Simulation summary

Task: estimate the GGA-PBEsol result for trigonal ZnSiN2 [P3m1].
Answer: direction-averaged hole mass mh (harmonic mean) 0.617 m0

Q: What does BLYP give for hexagonal NbN (niobium nitride) [P6_3mc] (pressure: 6 GPa)?
A: The theoretical E_gap is 0.0 eV.
Experiment gives NbN (Fm-3m) at ambient pressure a band gap of 0 eV (a metal, no gap).

Q: What does rVV10 give for monoclinic MoWTe4 (molybdenum tungsten telluride) [C2/m] (ε_[010] = -1.5%, uniaxial)?
A: The volume is 26 Å^3/atom.

Task: estimate the GGA-PBEsol result for PdFe [P-6m2].
Answer: lowest zone-centre optic mode frequency (negative when imaginary) 126.5 cm⁻¹

Task: estimate the GGA-PBEsol result for monoclinic Cd2STe [Cm].
Answer: volume 24 Å^3/atom

Q: What does r²SCAN give for face-centered cubic Rh?
A: The volume is 14 Å^3/atom.
In the lab, it shows a volume of 13.75 Å³/atom (diffraction).

Task: estimate the GGA-PBEsol result for tetragonal Y2CoGa8 intermetallic [P4/mmm].
Answer: electronic DOS in a window of about ±0.4 eV centered on the Fermi energy 0.364 states/eV per atom

Q: What does r²SCAN give for tetragonal K3TaNb2O9 (potassium tantalum niobium oxide) [P4/mmm]?
A: The a is 3.996 Å, the c lattice constant is 11.99 Å, the mass per unit volume is 5.447 g/cm³ and the mean nearest-neighbor separation is 2.163 Å.